Simulation summary

[r²SCAN] YbBr2 in Fm-3m: modulus of rigidity = 11 GPa, Young's modulus E = 31 GPa
[r²SCAN] wolframite-type zinc tungsten oxide: modulus of rigidity = 55 GPa, Young's modulus E = 149 GPa
[r²SCAN] MnP-type palladium monosilicide in Pnma: modulus of rigidity = 67 GPa, Young's modulus E = 178 GPa
[r²SCAN+rVV10] monoclinic TiNa₃Se₃ in C2/m: modulus of rigidity = 12 GPa, Young's modulus E = 32 GPa
[r²SCAN] orthorhombic CdCu₂SiTeS₃ in Pmn2₁: modulus of rigidity = 28 GPa, Young's modulus E = 73 GPa
[r²SCAN] orthorhombic ZnNi₅Fe₄ in Pmmm: modulus of rigidity = 83 GPa, Young's modulus E = 216 GPa
[r²SCAN] B2 FeRh in Pm-3m: modulus of rigidity = 86 GPa, Young's modulus E = 227 GPa; vs measured: Young's modulus = 170 GPa (measured Young's modulus)
[r²SCAN+rVV10] CsLaZnTe3 in Cmcm: modulus of rigidity = 11 GPa, Young's modulus E = 27 GPa
[GGA-PBEsol] tetragonal Ru₃Hf₂Y in P4/mmm: modulus of rigidity = 84 GPa, Young's modulus E = 217 GPa
[r²SCAN] orthorhombic Cu₂Ge in Pnma: modulus of rigidity = 24 GPa, Young's modulus E = 68 GPa
[r²SCAN] YGaTeO6 in P-31c: modulus of rigidity = 78 GPa, Young's modulus E = 202 GPa
[r²SCAN+rVV10] monoclinic C₆O₃N₆ in P2₁: modulus of rigidity = 4 GPa, Young's modulus E = 10 GPa
[r²SCAN] Y2Cu2Sn in Cmmm: modulus of rigidity = 34 GPa, Young's modulus E = 89 GPa
[r²SCAN] cubic SnSe₂ (tin(IV) selenide) in Fd3̄m: modulus of rigidity = 24 GPa, Young's modulus E = 59 GPa
[r²SCAN] orthorhombic Au₂Mg₃Tm in Pmc2₁: modulus of rigidity = 23 GPa, Young's modulus E = 63 GPa
[r²SCAN+rVV10] monoclinic Ag₂AsS₂ in Pc: modulus of rigidity = 14 GPa, Young's modulus E = 39 GPa